Calculated properties

- lithium hexafluorotitanate (Li₂TiF₆) (No. 162): mBEEF formation energy from the elements -3.49 eV atom⁻¹
- FrAgHgS2 (I-4m2): TPSS formation energy from the elements -0.43 eV atom⁻¹
- Zn4SSe2Te (I-42m): BEEF-vdW formation energy from the elements -0.68 eV atom⁻¹
- SrPtGe₃ (No. 107), +3.6% [001] uniaxial strain: GGA-PBEsol softest optical mode frequency at q = 0 (negative if unstable) 88.90 cm^-1
- Ba₃SrCd₂S₆ (No. 8): PET-OMat-S (machine-learned potential) softest optical mode frequency at q = 0 (negative if unstable) 34.99 cm^-1
- Mg₂Hg₃Zn₃S₈ (No. 156): B1WC calculated E_gap 1.40 eV
- Ta₂W₂Nb (No. 12): HSE06 softest optical mode frequency at q = 0 (negative if unstable) 103.8 cm^-1
- cesium hydride (CsH) (No. 194): AM05 volume 31.8 Å3/atom; vs measured: CsH (Fm-3m): volume 32.40 Å³/atom (diffraction)
- 2H-BaNiO3 (P63/mmc): PBEsol+DMFT calculated E_gap 1.80 eV
- rock-salt aluminum nitride, +2.4% [110]/[001] shear strain: TPSSh calculated E_gap 5.46 eV; vs measured: unstrained AlN (2H, P63mc): band gap 6.2 eV (direct)
- CuAl₅ (No. 164): GGA-PBEsol softest optical mode frequency at q = 0 (negative if unstable) 78.19 cm^-1
- TiAgZnCd (P4mm): GGA-PBEsol volume 16.5 Å3/atom